Simulation summary

Formula & Symmetry & Theory & V/N [Å³ per atom] & experiment \\
\hline
RbBe$_2$F$_5$ & No. 5 & PET-MAD-S 1.6+D3(BJ) (machine-learned potential) & 13.5 & RbBe2F5 (P1): volume = 14.31 Å³/atom (diffraction) \\
Sr$_2$MgN$_6$C$_6$O$_6$ & No. 148 & MACE-MPA-0 (machine-learned potential) & 11.0 & - \\
Ga$_3$NPBi & No. 1 & r²SCAN & 19.8 & - \\
TaTiW6 & P4/mmm & r²SCAN & 16.0 & - \\
ScPd$_4$CuGa$_2$ & No. 123 & GGA-PBEsol & 14.5 & - \\
LiAg$_4$H$_5$ & No. 87 & GGA-PBEsol & 10.3 & - \\
Y2Sc2O & P4/mmm & MACE-MPA-0 (machine-learned potential) & 21.9 & - \\
AsSeO & No. 139 & MACE-MPA-0 (machine-learned potential) & 17.0 & - \\